{"compound": "rocksalt RbI", "space_group": "No. 225", "measured": "volume 49.47 Å³/atom (diffraction)", "method": "DFT-PBE", "atomic volume [Å3/atom]": 52.5}
{"compound": "CsCl-type ZrRu", "measured": "volume 17.16 Å³/atom (diffraction)", "method": "DFT-PBEsol", "atomic volume [Å3/atom]": 16.9}
{"compound": "Ta2Si", "space_group": "No. 140", "measured": "band gap 0 eV (metallic, no gap)", "method": "DFT-PBEsol", "computed energy band gap [eV]": 0.00}
{"compound": "ZnO", "space_group": "No. 216", "system": "(001) biaxial strain, ε = +0.75%", "method": "DFT-PBE", "elastic strain energy [meV per atom]": 0.194, "average in-plane normal stress (+ tensile, − compressive) [GPa]": 0.338}
{"compound": "rocksalt SrTe", "measured": "smallest direct gap 3.6 eV (optical spectroscopy)", "method": "HSEsol", "computed energy band gap [eV]": 2.30}
{"compound": "zincblende AlP", "system": "(001) biaxial strain, ε = -4.5%", "method": "DFT-PBE", "elastic strain energy [meV per atom]": 36.66, "average in-plane normal stress (+ tensile, − compressive) [GPa]": -6.564}
{"compound": "anti-NiAs-type NbN", "method": "DFT-PBE", "near-Fermi-level density of states (DOS, window half-width ≈ 0.2 eV) [states/eV per atom]": 0.206, "average Fermi velocity [10⁵ m/s]": 4.487}
{"compound": "T2-MgAl2C2", "method": "DFT-r2SCAN", "harmonic average of the effective mass of holes over crystal directions [m₀]": 0.611}
{"compound": "α-B", "space_group": "No. 166", "system": "-2.4% biaxial (10-10) strain at constant perpendicular cell length", "measured": "unstrained B (phase not stated): band gap 1.56 eV (indirect, extrapolated to 0 K, optical absorption)", "method": "HSE06@PBE", "computed energy band gap [eV]": 1.74}
{"compound": "Li2CuGe", "space_group": "No. 216", "method": "DFT-PBEsol", "atomic volume [Å3/atom]": 12.7}
{"compound": "rhombohedral LaAlO3", "space_group": "No. 167", "measured": "band gap 5.6 eV (perovskite)", "method": "HSE06@PBE", "computed direct band gap [eV]": 5.992}
{"compound": "LiI", "space_group": "No. 225", "system": "uniaxially strained by -1% along [001]", "method": "PBE+SOC", "elastic strain energy [meV per atom]": 0.224, "σ (uniaxial, tension positive) [GPa]": -0.269}
{"compound": "HfVNbN3", "space_group": "No. 107", "method": "DFT-r2SCAN", "remark": "not the ground state; doubtful", "E_form [eV atom⁻¹]": -1.46}
{"compound": "InBNAs", "space_group": "No. 160", "method": "DFT (LDA)", "atomic volume [Å3/atom]": 14.4}
{"compound": "trigonal Mg3Sb2", "measured": "formation enthalpy -300.1 kJ/mol, or -0.6221 eV/atom", "method": "DFT-PBE", "E_form [eV atom⁻¹]": -0.36}
{"compound": "MgZnSSe", "space_group": "No. 156", "system": "(0001) biaxial strain, ε = -1.5%", "method": "PBEsol on HSE06 bands + SOC", "spherically averaged electron mobility μn (300 K) [cm²/Vs]": 328.9, "μn (∥ strain plane, avg., 300 K) [cm²/Vs]": 330.4, "electron mobility μe normal to the strain plane at room temperature [cm²/Vs]": 325.7, "hole mobility at room temperature averaged over x, y and z [cm²/Vs]": 25.78, "average hole mobility in the strained plane at room temperature [cm²/Vs]": 36.23, "mobility of holes along the normal to the strained plane at room temperature [cm²/Vs]": 4.879}
{"compound": "CdHgS2", "space_group": "No. 115", "method": "DFT-PBEsol", "remark": "without LO-TO splitting", "ω_max(Γ) [1/cm]": 279}
{"compound": "rock-salt ZrC", "space_group": "Fm-3m", "system": "+3.38% shear strain between [110] and [001]", "method": "DFT (LDA)", "near-Fermi-level density of states (DOS, window half-width ≈ 0.2 eV) [states/eV per atom]": 0.153, "average Fermi velocity [10⁵ m/s]": 5.385, "elastic strain energy [meV per atom]": 7.178, "shear stress component [GPa]": 5.408}
{"compound": "AlH3", "space_group": "R-3c", "method": "DFT-PBEsol", "harmonic average of the effective mass of holes over crystal directions [m₀]": 1.044, "Voigt–Reuss–Hill shear modulus [GPa]": 47.31, "Hill-averaged Young's modulus [GPa]": 99.91, "single-crystal elastic constant C11 [GPa]": 86.81, "single-crystal elastic constant C12 [GPa]": -9.53}
{"compound": "ZrCO4", "space_group": "No. 141", "method": "DFT-r2SCAN", "remark": "doubtful: it includes the strain energy of another functional's geometry", "E_form [eV atom⁻¹]": -2.50}
{"compound": "CsCl-type LiAg", "system": "(110) biaxial strain, ε = -1%", "method": "DFT-r2SCAN", "lowest q = 0 optical phonon frequency ν_opt (minus sign if imaginary) [1/cm]": 318.3}
{"compound": "CsBi", "space_group": "No. 123", "method": "PET-OMAD-S (machine-learned potential)", "Voigt–Reuss–Hill shear modulus [GPa]": 18.24, "Hill-averaged Young's modulus [GPa]": 43.07, "single-crystal elastic constant C11 [GPa]": 50.80, "single-crystal elastic constant C12 [GPa]": 3.33, "single-crystal elastic constant C13 [GPa]": 9.77, "single-crystal elastic constant C33 [GPa]": 56.16}
{"compound": "NbRh3", "space_group": "No. 221", "measured": "volume 14.43 Å³/atom (diffraction)", "method": "DFT (LDA)", "atomic volume [Å3/atom]": 14.0}
{"compound": "L12 TiPd3", "space_group": "Pm-3m", "method": "AM05", "near-Fermi-level density of states (DOS, window half-width ≈ 0.2 eV) [states/eV per atom]": 0.583, "average Fermi velocity [10⁵ m/s]": 2.045}
{"compound": "MoZr2C2N", "space_group": "No. 156", "method": "DFT-PBEsol", "atomic volume [Å3/atom]": 11.6}
{"compound": "ScAu", "space_group": "No. 166", "method": "DFT (LDA)", "near-Fermi-level density of states (DOS, window half-width ≈ 0.4 eV) [states/eV per atom]": 0.862}
{"compound": "In3NP2", "space_group": "No. 156", "method": "DFT-PBEsol", "lowest q = 0 optical phonon frequency ν_opt (minus sign if imaginary) [1/cm]": 44.94}
{"compound": "TaNbSi4", "space_group": "No. 123", "method": "DFT-PBEsol", "density ρ [g/cc]": 7.404, "mean NN distance [Å]": 2.667, "cell length a [Å]": 3.255, "lattice constant c [Å]": 8.178, "mean Nb-site bond distance (CN = 10) [Å]": 2.687}
{"compound": "B1 TlCl", "measured": "TlCl (Pm-3m): bulk modulus 23.8 GPa", "method": "DFT (LDA)", "incompressibility [GPa]": 30}
{"compound": "B2 HfRu", "measured": "volume 16.90 Å³/atom (diffraction)", "method": "DFT-r2SCAN", "atomic volume [Å3/atom]": 16.9}
{"compound": "ZrTi2C3", "space_group": "I4/mmm", "method": "DFT-PBEsol", "phonon-limited basal-plane resistivity at room temperature [μΩ cm]": 22.77, "phonon resistivity ρph parallel to c at room temperature [μΩ cm]": 19.20, "λ": 0.195, "electronic mean free path at room temperature [nm]": 18.47}
{"compound": "rutile SnO2", "space_group": "No. 136", "system": "uniaxially strained by -0.5% along [001]", "measured": "unstrained SnO2 (P42/mnm): volume 11.91 Å³/atom (diffraction)", "method": "AM05", "atomic volume [Å3/atom]": 12.6}